Calculated properties

crystal; symmetry; system; functional; remark; result; experiment
Y4P2SeS2; P-42m; -; HSE06 hybrid DFT; doubtful: it includes the strain energy of another functional's geometry; excess enthalpy over a mechanical mixture of P-43m Y4P2Se3 and P-43m Y4P2S3 0.644 meV/atom; -
Ge1 N8 Si5; I-4; C_{N} (next to 1 Ge and 2 Si), 1/16 substitution; PBE0@PBE; doubtful; calculated width of the largest electronic gap close to E_F 2.985 eV; -
Ge1 Ni2 Si1(010) surface; Pmn21; 10.8 Å thin film; DFT (PBE); -; surface energy 1.6 J/m²; -
In1 N2 Sc1; I41/amd; -; DFT (PBEsol); -; V/N 12 Å³ per atom; -
C1 Hf3 N2; P-3m1; B_{N}, 1/8 substitution; DFT (PBE); doubtful: it includes the strain energy of another functional's geometry; ΔE_sub 2.3 eV; -
Mo1 Nb1 S4; Cm; -; PBE+D3(BJ); -; V/N 18 Å³ per atom; -
zinc-blende cadmium sulfide; -; -; PET-OMat-S (machine-learned potential); -; V/N 26 Å³ per atom; volume = 24.81 Å³/atom (diffraction)
indium bismuthide; -; (100) film, approximately 12 Å thick, with Sb on the outermost Bi sites; DFT-LDA; -; density of states within about 0.2 eV of the Fermi energy 0.461 states/eV per atom; -
IrCoAl2; Fm-3m; (110) surface, 4.1 Å film; DFT (PBEsol); -; surface energy 2.4 J/m²; -
Pt1 S2 Se4 Sn2; Cm; P_{S} (next to 2 Pt and 1 Sn), 1/6 substitution; DFT-LDA; doubtful: it includes the strain energy of another functional's geometry; ΔE_sub 0.9 eV; -
Ag1 Cu5 Sn2; Pmm2; -; rSCAN; -; density of states within about 0.4 eV of the Fermi energy 0.238 states/eV per atom; -
Au2 In1 Sb2 Sn1; R3m; -; DFT (PBE); -; "lattice constant a 4.909 Å; length of lattice vector c 22.66 Å; density 9.174 g/cm³; avg. NN distance r_NN 2.887 Å; minimum atomic pair distance r_min 2.864 Å"; -
YSc2InN4; I-4m2; Zr substituting for Sc (site 1 of 2), 1 in 8; PET-MAD-S 1.6 (machine-learned potential); -; ΔE_sub 0.0 eV; -
anhydrite (calcium sulfate); -; (100) facet, 10.5 Å thin film; MS2; -; ionization potential 7.6 eV; -
Cs2 I6 Pd1(100) surface; I4/mmm; 9.2 Å thin film; DFT (PBEsol); doubtful: it includes the strain energy of another functional's geometry; surface energy 0.1 J/m²; -
Hf1 Ir2 Si4 Ti1; Pm; Zn_{Si} (site 4 of 4), doped with 6.25% zinc, biaxially strained by +2% in the ordered crystal's own (001) plane; AM05; -; density of states within about 0.4 eV of the Fermi energy 0.522 states/eV per atom; -
Cu3In2AlO6; C2/m; neutral In vacancy, 36-atom cell; DFT (PBEsol); doubtful; net spin magnetization integrated over the cell 3 Bohr magnetons; -
Mo2 Si6 W1; C222; V_{Mo}×, 36-atom cell, μ_i = μ_i(pure element); DFT (PBEsol); -; formation enthalpy 3.1 eV; -
Ag1 Al1(11-20) surface; P-6m2; 5.9 Å thin film; DFT (PBE); -; "avg. NN distance r_NN 2.674 Å; slab thickness between the outermost nuclei 4.178 Å; minimum atomic pair distance r_min 2.670 Å"; -
L12 AgAu3; Pm-3m; -; DFT (PBE); -; bulk modulus B 128 GPa; -
Al3 Ge2 Mo3 Si1; C2; -; DFT (PBEsol); -; V/N 15 Å³ per atom; -
Al1 Ba2 Sb1; -; (010) film, ~10 Å thick, indexed on the ordered crystal's axes, outermost Sb replaced by Bi; DFT (PBEsol); -; density of states within about 0.2 eV of the Fermi energy 0.910 states/eV per atom; -
Fe1 Ni3(100) surface; I4/mmm; 7.0 Å thin film; DFT-LDA; -; workfunction 5.1 eV; -
Al2 In1 O6 Sc1; P-3m1; -; SevenNet-l3i5 (machine-learned potential); -; V/N 11 Å³ per atom; -
orthorhombic nickel monosilicide(100) surface; Pnma; 10.4 Å thin film; DFT (PBE); -; density of states within about 0.2 eV of the Fermi energy 0.397 states/eV per atom; -
C49 TiSi2; Cmcm; (001) surface, 8.9 Å film; DFT (PBEsol); -; surface energy 1.9 J/m²; -
Hf1 N2 W1; P-6m2; Mo_{W}, 1/9 substitution; DFT (PBEsol); -; "lattice constant a 2.919 Å; length of lattice vector c 5.841 Å; mean distance between the dopant and its 6 nearest neighbours 2.160 Å; change in cell volume per atom -0.067 %"; -
BaSr2Sn3O9; P-3m1; -; PBE+D3(BJ); doubtful: the cell and its end members may not have kept one structure; excess enthalpy over a mechanical mixture of Pm-3m BaSnO3 and Pm-3m SrSnO3 1.854 meV/atom; -
AuSbTe2; R3m; (11-20) surface, 8.3 Å film; RPBE; doubtful: it includes the strain energy of another functional's geometry; surface energy 0.1 J/m²; -
Al5 As5 Ga2 Sb2; Cm; Sn_{Al} (site 1 of 5), 1/15 substitution; DFT (PBEsol); -; "lattice constant a 7.153 Å; cell length b 4.130 Å; length of lattice vector c 23.62 Å; mean distance between the dopant and its 4 nearest neighbours 2.726 Å; change in cell volume per atom 1.650 %"; -
Al2In2GaAs2Sb3; Pm; -; r2SCAN meta-GGA; doubtful: the gap is so narrow that the bands may be inverted; harmonic mean of the directional hole effective masses 0.103 m0; -
Al2 C4 Ta3 Ti3; P-3m1; Ga_{Al}, with 25% gallium; DFT (PBE); -; density of states within about 0.4 eV of the Fermi energy 0.294 states/eV per atom; -